Calculated properties

1. low-pressure Mg3BN3: DFT-HSE06 theoretical smallest direct gap 2.516 eV
2. LaAu4 [I4/mmm]: mBEEF density of states within about 0.4 eV of the Fermi level 0.372 states/eV per atom
3. CoGdGe3 [Fmm2]: DFT-HSE06 magnetic moment 1.38 μB/atom
4. GaLiCs2Cl6 [P-3m1]: r²SCAN+SOC (remark: doubtful: it includes the strain energy of another functional's geometry) formation energy -1.91 eV/atom
5. K2SBr6 [Fm-3m]: DFT-HSE06 theoretical smallest direct gap 2.526 eV
6. InBi [P4/nmm]: DFT-PBEsol volume 29.2 Å³/atom [experiment: volume 29.88 Å³/atom (diffraction)]
7. beta-SrCN2: DFT-r2SCAN volume 17.2 Å³/atom [experiment: volume 17.12 Å³/atom (293 K, diffraction)]
8. MgTl2Se4 [R-3m]: SOGGA11-X theoretical band gap 2.29 eV
9. AlGa5N2Sb4 [P3m1]: rSCAN density of states within about 0.4 eV of the Fermi level 0.135 states/eV per atom
10. AlCs2H5 [P4/mmm]: DFT-HSE06 theoretical band gap 3.17 eV
11. Mg2ZnCdSe4 [I-4]: DFT-PBEsol elastic Debye temperature 226.1 K
12. Rh3Cu [I4/mmm]: DFT-HSE06 elastic constant C13 185.6 GPa, elastic constant C33 368.8 GPa, elastic constant C44 148.9 GPa, Poisson's ratio (Hill average) 0.296, longitudinal speed of sound in a polycrystal 5.851 km/s, transverse speed of sound in a polycrystal 3.150 km/s